{"formula": "MnRhCoGe", "sg": "F-43m", "xc": "MS1", "remark": "doubtful: it includes the strain energy of another functional's geometry", "enthalpy of formation [eV atom⁻¹]": -0.5}
{"formula": "Re2WNi12", "sg": "I4/m", "xc": "r2SCAN", "enthalpy of formation [eV atom⁻¹]": 0.0}
{"formula": "MgV2Cl6", "sg": "C2/m", "case": "sheet, 1 layer", "xc": "HSE06+D3(BJ)", "remark": "not the ground state; doubtful: it includes the strain energy of another functional's geometry", "enthalpy of formation [eV atom⁻¹]": -1.9}
{"formula": "AlGeTe3", "sg": "P-31m", "xc": "r2SCAN+D3(BJ)", "enthalpy of formation [eV atom⁻¹]": -0.3}
{"formula": "Sr2Si3", "sg": "Cmcm", "xc": "GAM", "remark": "doubtful: it includes the strain energy of another functional's geometry", "enthalpy of formation [eV atom⁻¹]": -0.1}
{"formula": "Cr23C6", "sg": "Fm-3m", "xc": "MS0", "remark": "doubtful: it includes the strain energy of another functional's geometry", "enthalpy of formation [eV atom⁻¹]": 0.2, "experiment": "formation enthalpy = -328.4 kJ/mol (cubic, 298 K)"}
{"formula": "orthorhombic CsPbCl3", "sg": "Pnma", "xc": "r2SCAN+D3(BJ)", "remark": "doubtful: it includes the strain energy of another functional's geometry", "enthalpy of formation [eV atom⁻¹]": -1.8}
{"formula": "Ti3VC3", "sg": "Cmcm", "xc": "PBEsol", "enthalpy of formation [eV atom⁻¹]": -0.8}
{"formula": "NaCu3ZrTe2S2", "sg": "Cmm2", "xc": "LDA", "enthalpy of formation [eV atom⁻¹]": -0.7}
{"formula": "Hf2Zr3Rh3", "sg": "Immm", "xc": "PBEsol", "enthalpy of formation [eV atom⁻¹]": -0.6}
{"formula": "PbO2", "sg": "Pnma", "xc": "HSE06", "remark": "doubtful: it includes the strain energy of another functional's geometry", "enthalpy of formation [eV atom⁻¹]": -0.6, "experiment": "PbO2 (P42/mnm): formation enthalpy = -66.3 kcal/mol (298 K)"}
{"formula": "GeSc2Te4", "sg": "I-4", "xc": "PET-MAD-S 1.6 (machine-learned potential)", "enthalpy of formation [eV atom⁻¹]": -0.8}
{"formula": "wurtzite BP", "xc": "LDA", "remark": "doubtful: it includes the strain energy of another functional's geometry", "enthalpy of formation [eV atom⁻¹]": -0.4, "experiment": "BP (F-43m): formation enthalpy = -115 kJ/mol, or -0.598 eV per atom (give or take 0.024, from β-rhombohedral boron and white phosphorus, at 298 K, by fluorine combustion calorimetry)"}
{"formula": "HfTaVC2", "sg": "R3m", "xc": "HSE06", "remark": "doubtful: it includes the strain energy of another functional's geometry", "enthalpy of formation [eV atom⁻¹]": -0.7}
{"formula": "Ti10Sn7", "sg": "P-31m", "xc": "HSE06", "remark": "doubtful: it includes the strain energy of another functional's geometry", "enthalpy of formation [eV atom⁻¹]": -0.4}
{"formula": "Ti3Cr2N5", "sg": "Immm", "xc": "MS-PBEl", "remark": "doubtful: it includes the strain energy of another functional's geometry", "enthalpy of formation [eV atom⁻¹]": -1.2}
{"formula": "Ti2CoIrRh2", "sg": "P2/c", "xc": "r2SCAN", "enthalpy of formation [eV atom⁻¹]": -0.6}
{"formula": "Zn5Se2Te3", "sg": "Imm2", "xc": "r2SCAN", "enthalpy of formation [eV atom⁻¹]": -0.7}
{"formula": "GaAlSSe2", "sg": "Cc", "xc": "LDA", "remark": "doubtful: it includes the strain energy of another functional's geometry", "enthalpy of formation [eV atom⁻¹]": -0.8}
{"formula": "CuAgIn12Bi2", "sg": "I4/mmm", "xc": "HSE06", "enthalpy of formation [eV atom⁻¹]": 0.1}
{"formula": "Hf3Mn2Fe", "sg": "P4/mmm", "xc": "PBEsol", "enthalpy of formation [eV atom⁻¹]": -0.2}
{"formula": "Zr2Nb2Ru", "sg": "R3m", "xc": "r2SCAN", "enthalpy of formation [eV atom⁻¹]": -0.2}
{"formula": "Y2GeMoO8", "sg": "I-4", "xc": "HSE06", "enthalpy of formation [eV atom⁻¹]": -2.7}
{"formula": "Sr2SO5", "sg": "C2", "xc": "LAK", "enthalpy of formation [eV atom⁻¹]": -1.8}
{"formula": "BiSb2GaSe6", "sg": "Cm", "xc": "rVV10", "enthalpy of formation [eV atom⁻¹]": -0.3}
{"formula": "PtGeS", "sg": "Pca21", "xc": "PET-OMat-S+D3(BJ) (machine-learned potential)", "enthalpy of formation [eV atom⁻¹]": -0.7}
{"formula": "YZr4Ru5", "sg": "P4/mmm", "xc": "PBEsol", "enthalpy of formation [eV atom⁻¹]": -0.6}
{"formula": "Ga3SiSn4Bi4", "sg": "Cm", "xc": "MS-B86bl", "remark": "doubtful: it includes the strain energy of another functional's geometry", "enthalpy of formation [eV atom⁻¹]": 0.1}
{"formula": "CuAu2Te4", "sg": "C2/m", "xc": "PBEsol", "enthalpy of formation [eV atom⁻¹]": 0.0}
{"formula": "Zr2NbSe6", "sg": "C2/m", "case": "sheet, 1 layer", "xc": "r2SCAN+SOC", "remark": "doubtful: it includes the strain energy of another functional's geometry", "enthalpy of formation [eV atom⁻¹]": -1.3}
{"formula": "Bi3AsS3", "sg": "P21/m", "xc": "HSE06", "enthalpy of formation [eV atom⁻¹]": -0.2}
{"formula": "Cu2AlTeSe2", "sg": "Cmc2_1", "xc": "r2SCAN", "enthalpy of formation [eV atom⁻¹]": -0.5}